Simulation summary

| formula | symmetry | system | measured | method | remark | net spin moment [μB/atom] |
|---|---|---|---|---|---|---|
| Ce2Pt4ZnSn3 | P-4m2 | - | - | SOGGA11 | - | 0.15 |
| CoPtFe6 | P-6m2 | - | - | HISS | not the ground state | 2.69 |
| Ba2CoPO6 | Fm-3m | spins alternating (001) planes | - | PBEsol+SOC | - | 0.00 |
| LaCo2GeSb | P4/nmm | on the lattice of LaAg2GeSb | - | PBEsol+SOC | - | 0.30 |
| Cu2GaMnSe4 | Aem2 | - | - | DFT-HSE06 | not the ground state | 0.51 |
| Ce2Pt4ZnAl3 | P-4m2 | - | - | DFT (LDA) | - | 0.07 |
| Pb2RuTaO6 | P4/mmm | under 5 GPa | - | r2SCAN+SOC | - | 0.10 |
| FeCo4Cu8 | C2/m | under 8 GPa | - | DFT-PBEsol | - | 0.66 |
| NdScAs | I4/mmm | - | - | DFT-HSE06 | - | 1.62 |
| Mn2NiMg3 | P4/mmm | - | - | PBEsol+SOC | - | 1.07 |
| brownmillerite Sr2Fe2O5 | Pbcm | uniaxial [010] strain of +0.8% | - | r2SCAN+rVV10 | - | 1.06 |
| MnCoZn2 | I4/mmm | - | - | DFT-PBEsol | - | 1.10 |
| MnPSe4 | C2/m | - | - | rev-vdW-DF2 | - | 0.35 |
| Fe2Pd9Bi | I4/mmm | under 7.5 GPa | - | DFT-r2SCAN | not the ground state | 0.76 |
| Li2GaMnSe4 | P2/m | spins antiparallel between neighbouring (001) planes | - | N12 | - | 0.00 |
| C10H24N2NiO6 | C2 | under 1 GPa | - | SCAN | - | 0.05 |
| MnNb2Se6 | C2/m | - | - | HISS | not the ground state | 0.30 |
| UPtSn | P-62m | - | - | DFT-PBEsol | - | 0.88 |
| MnCo5Sb | P4/mmm | - | - | DFT-PBEsol | - | 0.01 |
| HfTaTi2O8 | C2/m | - | - | DFT (LDA) | - | 0.07 |
| B20 CrGe | - | under 6 GPa | - | DFT-r2SCAN | - | 0.91 |
| Rb2UBr6 | Fm-3m | +3% biaxial strain in the (001) plane | - | PBEsol+SOC | - | 0.18 |
| La3FeInS7 | P63 | - | - | DFT-HSE06 | not the ground state | 0.33 |
| CrGeO3 | Pmma | FM state | - | rVV10 | - | 0.75 |
| BaMoPO6 | P312 | - | - | WC | - | 0.11 |
| Ba4CuO5 | I4/m | - | - | DFT-PBEsol | - | 0.10 |
| Mn2RuC6P6 | P-31m | - | - | WC | - | 0.00 |
| Mn2Fe2Pd3 | Imm2 | - | - | DFT-HSE06 | - | 2.04 |
| UAuSb2 | P4/nmm | - | saturation moment per atom = 0.2 μB (1.9 K, spontaneous magnetization) | BEEF-vdW | not the ground state | 0.65 |
| Co5NiSn6 | Cmmm | - | - | DFT-PBEsol | - | 0.18 |
| Ru3Ag2Co7 | P3m1 | - | - | rMS-RPBEl | - | 0.97 |
| Sc5CoGa4 | P4/mmm | - | - | DFT-PBEsol | - | 0.06 |